Crystal & Symmetry & System & Theory & Result & experiment \\
\hline
cubic BeTe & F-43m & -0.75% uniaxial strain along [001] & TM & theoretical band gap 1.8 eV & unstrained BeTe (F-43m): band gap = 2.8 eV \\
tetragonal PtPd$_2$Al & P4/mmm & - & rev-vdW-DF2 & average volume per atom 15 Å3/atom & - \\
rhombohedral AlN & R3m & - & HSE06+BSE & 589 nm refractive index with excitonic contributions included 2.173 & AlN (P63mc): refractive index = 2.15 (infrared) \\
monoclinic ZrSc$_3$Ag$_4$Ga$_4$ & C2/m & - & r2SCAN meta-GGA & average distance from Sc to its 14 nearest neighbors 3.062 angstrom; average distance from Zr to its 14 nearest neighbors 3.038 angstrom & - \\
orthorhombic Cu$_9$SnRh$_2$ & Immm & - & optB86b-vdW & D(E) averaged from about 0.4 eV below to about 0.4 eV above E$_F$ 0.515 states/eV per atom & - \\
Ca2AuCu & Amm2 & - & r2SCAN meta-GGA & λ 0.248; conduction-electron mean free path at 300 K 13.13 nm & - \\
tetragonal SrPbCl$_4$ & P4/mmm & - & r2SCAN+rVV10 & enthalpy of formation -2.2 eV atom⁻¹ & - \\
orthorhombic Mg$_2$GeO$_4$ & Imma & - & SevenNet-l3i5 (machine-learned potential) & average volume per atom 11 Å3/atom & Mg2GeO4 (Fd-3m): volume = 10.01 Å³/atom (diffraction) \\